compound, space group, system, expt., method, volume [Å³ per atom]
AlBN2, Cm, +0.5% biaxial strain in the (001) plane, -, rev-vdW-DF2, 9.2
cubic gallium(III) phosphide, -, -, volume = 20.24 Å³/atom (diffraction), RPBE, 21.8
rock-salt barium telluride, No. 225, at 2 GPa, BaTe (Fm-3m) at ambient pressure: volume = 42.62 Å³/atom (diffraction), PBE+D4, 40.4
dhcp elemental silver, -, at 2.5 GPa, Ag (P63/mmc) at ambient pressure: volume = 18.04 Å³/atom (diffraction), r²SCAN, 17.0
chalcopyrite CuGaTe2, I-42d, -, -, PBEsol, 26.8
V, Im-3m, -, "volume = 13.85 Å³/atom (300 K, diffraction)", PBEsol, 13.0
rock-salt tantalum monocarbide, No. 225, -, volume = 11.04 Å³/atom (diffraction), PBE, 11.2
B2 ZrRu, Pm-3m, at 4 GPa, ZrRu (Pm-3m) at ambient pressure: volume = 17.16 Å³/atom (diffraction), PET-OMat-S (machine-learned potential), 17.1
Mg2TiSiO6, R3, -, -, LDA, 9.2
silver gallium telluride (AgGaTe2), No. 122, -, volume = 29.51 Å³/atom (diffraction), PBEsol, 29.8
molybdenum zirconium nitride (MoZr3N4), No. 187, -, -, r²SCAN, 11.5
Sc-Ag-Ga compound ScAg2Ga, No. 225, -, -, PET-OMAD-S (machine-learned potential), 17.1